Calculated properties

formula & space group & functional & remark & result & experiment \\
\hline
CaFeO2 & P-421m, tetragonal & r2SCAN+U & - & maximum local magnetic moment 3.35 Bohr magnetons; Js 0.00 T; energy change from FM to the most stable non-FM ordering -92 meV per magnetic atom & - \\
NdCu2Al & P63/mmc, hexagonal & r²SCAN & 4f moments left out; the magnetic order is undecided & maximum local magnetic moment 0.06 Bohr magnetons; Js 0.04 T; absolute value of the spin polarization at EF 26 % & - \\
Ba4FeNbO8 & Cmmm & r2SCAN+U & - & maximum local magnetic moment 4.00 Bohr magnetons; Js 0.00 T; energy change from FM to the most stable non-FM ordering -14 meV per magnetic atom & - \\
Ti5Sn & Cmcm, orthorhombic & r²SCAN & - & maximum local magnetic moment 0.93 Bohr magnetons; Js 0.00 T; absolute value of the spin polarization at EF 21 % & - \\
Cs2CoSiO4 & Cmc21, orthorhombic & r2SCAN+U & - & maximum local magnetic moment 2.47 Bohr magnetons; Js 0.00 T; energy change from FM to the most stable non-FM ordering -2 meV per magnetic atom & - \\
ErCrTeO6 & P-31c, trigonal & HSE06 & 4f moments left out & maximum local magnetic moment 2.44 Bohr magnetons; Js 0.00 T; energy change from FM to the most stable non-FM ordering -4 meV per magnetic atom & - \\
SnVO(PO4) & P-1, triclinic & r2SCAN+U & - & maximum local magnetic moment 1.53 Bohr magnetons; Js 0.00 T; energy change from FM to the most stable non-FM ordering -1 meV per magnetic atom & - \\
Ni2Ge3O8 & P21/c, monoclinic & r2SCAN+U & - & maximum local magnetic moment 1.69 Bohr magnetons; Js 0.00 T; energy change from FM to the most stable non-FM ordering -13.5 meV per magnetic atom & - \\
SnV2O6 & P-31m & r²SCAN & - & maximum local magnetic moment 0.77 Bohr magnetons; Js 0.25 T; absolute value of the spin polarization at EF 100 %; energy change from FM to the most stable non-FM ordering 19 meV per magnetic atom & - \\
AgFe2Mo3O12 & P-1 & r2SCAN+U & - & maximum local magnetic moment 4.01 Bohr magnetons; Js 0.00 T; energy change from FM to the most stable non-FM ordering -3 meV per magnetic atom & ordered moment = 4.62 μB (triclinic, alpha-NaFe2(MoO4)3 type, for Fe, 5 K, neutron powder diffraction) \\
Li2FeW2O8 & P-1, triclinic & r2SCAN+U & - & maximum local magnetic moment 3.42 Bohr magnetons; Js 0.00 T; energy change from FM to the most stable non-FM ordering -2 meV per magnetic atom & - \\
Mn3Ni & I4/mmm & r²SCAN & - & maximum local magnetic moment 3.57 Bohr magnetons; Js 0.92 T; absolute value of the spin polarization at EF 27 %; energy change from FM to the most stable non-FM ordering -126 meV per magnetic atom & - \\